## Fe10SnGe [C2/m], keeping the Fe10SnPb lattice
DFT-PBEsol results
density of states within about 0.4 eV of the Fermi level: 0.905 states/eV per atom
spin polarisation near the Fermi level: -14.22 %
largest spin moment on one atom: 2.481 μB

## SrCdCu4O6 [Pmm2]
DFT-PBEsol results
density of states within about 0.4 eV of the Fermi level: 0.294 states/eV per atom

## SrIr2In9 [P6/mmm]
DFT (LDA) results
density of states within about 0.4 eV of the Fermi level: 0.326 states/eV per atom

## Fe2PdPtTe8 [C2/m]
optB86b-vdW results
density of states within about 0.4 eV of the Fermi level: 0.727 states/eV per atom
spin polarisation near the Fermi level: -33.44 %
largest spin moment on one atom: 0.772 μB

## PtPdNi6Si4 [Pm]
DFT-r2SCAN results
density of states within about 0.4 eV of the Fermi level: 0.337 states/eV per atom

## Ag4SnSiS6 [Cm]
DFT-PBEsol results
density of states within about 0.4 eV of the Fermi level: 0.125 states/eV per atom

## 1:2 ordered perovskite Ba3CoNb2O9
DFT (LDA) results
density of states within about 0.4 eV of the Fermi level: 0.228 states/eV per atom
spin polarisation near the Fermi level: -97.70 %
largest spin moment on one atom: 2.531 μB
measured: ordered moment = 1.02 μB (for Co, 0.244 K, neutron powder diffraction)

## Ti2Co3NiAl10 [Amm2], +1.6% uniaxial deformation along [010], cell otherwise fixed
DFT-PBEsol results
density of states within about 0.4 eV of the Fermi level: 0.474 states/eV per atom
energy relative to the unstrained cell: 2.918 meV/atom
uniaxial stress, positive in tension: 4.114 GPa

## BaSrCa2Zn4Sn4 [C2/m]
DFT (LDA) results
remark: doubtful: it relaxed to a cell whose proportions differ from the given one's by over 8%
density of states within about 0.4 eV of the Fermi level: 0.246 states/eV per atom

## NbMoWReSe8 [Pmm2]
DFT (LDA) results
density of states within about 0.4 eV of the Fermi level: 0.416 states/eV per atom

## Ir6Zn3Al2Ga [Cmmm]
DFT-r2SCAN results
density of states within about 0.4 eV of the Fermi level: 0.250 states/eV per atom

## Hf4TiNbN6 [P3m1]
DFT-r2SCAN results
density of states within about 0.4 eV of the Fermi level: 0.323 states/eV per atom

## TaNbCo4 [P6_3mc]
DFT-HSE06 results
density of states within about 0.4 eV of the Fermi level: 0.490 states/eV per atom
spin polarisation near the Fermi level: 0.60 %
largest spin moment on one atom: 2.162 μB

## MgAu4P2 [P4_2/mnm]
r²SCAN-L results
density of states within about 0.4 eV of the Fermi level: 0.174 states/eV per atom

## ReW3Se7Te [P3m1]
DFT-PBEsol results
density of states within about 0.4 eV of the Fermi level: 0.204 states/eV per atom

## Ta4CrW3N4 [I4mm], (001)-plane biaxial strain: +3%
DFT-r2SCAN results
density of states within about 0.4 eV of the Fermi level: 0.324 states/eV per atom
mean in-plane stress, positive in tension: 18.17 GPa

## PdNi4Cu4In3 [P3m1], at 9 GPa
r²SCAN-L results
density of states within about 0.4 eV of the Fermi level: 0.497 states/eV per atom

## AgMg5 [I4/mcm], keeping the AgIn5 lattice
HSEsol results
density of states within about 0.4 eV of the Fermi level: 0.348 states/eV per atom

## Ag2O [Pnma]
LAK results
density of states within about 0.4 eV of the Fermi level: 0.198 states/eV per atom

## Pb3SnZn2Te6 [P3m1]
DFT-HSE06 results
density of states within about 0.4 eV of the Fermi level: 0.108 states/eV per atom

## WMo2TiSe8 [P3m1], +3.6% uniaxial deformation along [11-20], cell otherwise fixed
rVV10 results
density of states within about 0.4 eV of the Fermi level: 0.200 states/eV per atom
energy relative to the unstrained cell: 12.04 meV/atom
uniaxial stress, positive in tension: 4.744 GPa

## TiVRh [P2/c], +3% (001) biaxial strain, out-of-plane dimension fixed
r²SCAN+SOC results
density of states within about 0.4 eV of the Fermi level: 1.028 states/eV per atom

## In6P3NSb2 [P3m1]
TASK results
density of states within about 0.4 eV of the Fermi level: 0.077 states/eV per atom

## Sr6TaO8 [Fm-3m]
revTPSS results
density of states within about 0.4 eV of the Fermi level: 0.297 states/eV per atom